Simulation summary

## (1 1 0) NaRbClI surface (space group P4mm, tetragonal), t_film = 9.7 Å
PBE results
electron affinity: 1.87 eV

## (10-10) wurtzite ZnO surface (space group P6₃mc, hexagonal), t_film = 11.2 Å
LDA results
electron affinity: 5.32 eV
experiment: electron affinity 4.6 eV ((10-10) face)

## epsilon-InSe (space group P-6m2), sheet, 3 layers
r²SCAN+rVV10 results
electron affinity: 4.61 eV
experiment: InSe (layered, R3m): electron affinity 4.45 eV (few layers)

## (0 0 1) NaO₃Cl surface (space group P2₁/m, monoclinic), t_film = 18.7 Å
HSE06@PBE results
electron affinity: 1.06 eV

## NaH (space group Fm-3m), (110) surface, 8.5 Å film
revPBE results
electron affinity: 1.25 eV

## 6H-ZnS (space group P63mc), (10-10) surface, 4.4 Å film
HSE06@PBE results
electron affinity: 3.87 eV
experiment: ZnS (phase not stated): electron affinity 3.9 eV (300 K)

## (0 0 1) tetragonal rutile SnO₂ surface, t_film = 4.8 Å
PBE+D3(BJ) results
electron affinity: 5.66 eV
experiment: SnO2 (P42/mnm): electron affinity 4.5 eV

## rock-salt SrTe (space group Fm-3m), (110) surface, 4.7 Å film
HSE06+D3(BJ) results
electron affinity: 2.13 eV
experiment: SrTe (Fm-3m): electron affinity 2.4 eV (temperature dependence of conductivity and thermionic emission)

## thorite (ThSiO₄), (1 0 0) facet, t_film = 10.7 Å
PBEsol results
electron affinity: 2.55 eV

## ZnSe, (110)-oriented slab, approximately 12 Å thick
PBEsol results
electron affinity: 3.96 eV

## (1 1 0) chalcopyrite InCuSe₂ surface (space group I-42d, tetragonal), t_film = 6.2 Å
PBE+D3 results
electron affinity: 4.09 eV
experiment: InCuSe2 (I-42d): electron affinity 4.58 eV

## (1 1 0) rutile TiO₂ surface (space group P4₂/mnm, tetragonal), t_film = 16.1 Å
PBE results
electron affinity: 5.54 eV
experiment: TiO2 (rutile, P42/mnm): electron affinity 4 eV

## (1 0 0) SiGe surface (space group Iba2, orthorhombic), 6.8 Å thick hydrogen-passivated film
PBEsol results
electron affinity: 3.71 eV

## TlLuAsCl (space group R3m, rhombohedral), two-dimensional structure, layer number N = 1
LDA results
remark: doubtful
electron affinity: 3.57 eV

## (11-20) ZrSiC₂ surface (space group R3m, rhombohedral), t_film = 8.2 Å
LDA results
electron affinity: 3.25 eV

## (11-20) Zn₃Cd₂S₄Se surface (space group R3m, rhombohedral), t_film = 7.9 Å
HSE06 results
electron affinity: 3.60 eV

## (0 1 0) monoclinic SnCu₂S₃ surface, t_film = 17.1 Å
LDA results
electron affinity: 4.96 eV

## (11-20) ZnHgCdSe₃ surface (space group P3m1, trigonal), t_film = 4.3 Å
PBE results
electron affinity: 3.99 eV

## (1 1 0) zinc-blende BP surface (space group F-43m, cubic), t_film = 9.6 Å
PBEsol results
electron affinity: 5.17 eV

## beta-GaS, two-dimensional structure, layer number N = 1
r²SCAN+D3(BJ)-ATM results
electron affinity: 3.65 eV

## (0 1 0) m-ZrO₂ surface, t_film = 5.2 Å
HSE06@PBE results
electron affinity: 1.37 eV
experiment: ZrO2 (phase not stated): electron affinity 2.5 eV

## Pd3P2S8 (space group P-3m1), sheet, 3 layers
HSE06@PBE results
electron affinity: 4.50 eV

## 1T-HfSe₂, two-dimensional structure, 4L
r²SCAN+rVV10 results
electron affinity: 5.04 eV

## (10-10) w-InN surface, t_film = 9.3 Å
r2SCAN results
electron affinity: 4.73 eV
experiment: InN (P63mc): electron affinity 5.8 eV

## HgZnSe2 (space group P63mc), (10-10) surface, 10.8 Å film
r²SCAN+D3(BJ) results
electron affinity: 4.69 eV

## (0 1 0) ZnBe₃STeSe₂ surface (space group Cm, monoclinic), t_film = 3.8 Å
PBEsol results
electron affinity: 3.83 eV

## (10-10) Ga₅InP₃As₃ surface (space group P31m, trigonal), t_film = 12.0 Å
PW91 results
electron affinity: 3.94 eV

## SrCaTe2 (space group P4/mmm), (110) surface, 16.2 Å film
PBEsol results
electron affinity: 2.93 eV

## Al4P3As (space group Cm), (010) surface, 7.9 Å film
PW91 results
electron affinity: 4.17 eV

## wurtzite GaP (space group P63mc), (10-10) surface, 13.4 Å film
r2SCAN results
electron affinity: 3.84 eV
experiment: GaP (cubic, F-43m): electron affinity 4 eV

## CdTeMoO₆ (space group P-42₁m, tetragonal), two-dimensional structure, 2L
r²SCAN+D3(BJ)-ATM results
electron affinity: 4.80 eV

## antifluorite Mg2Ge (space group Fm-3m), (111) surface, 7.4 Å film
HSE06@PBE results
electron affinity: 2.49 eV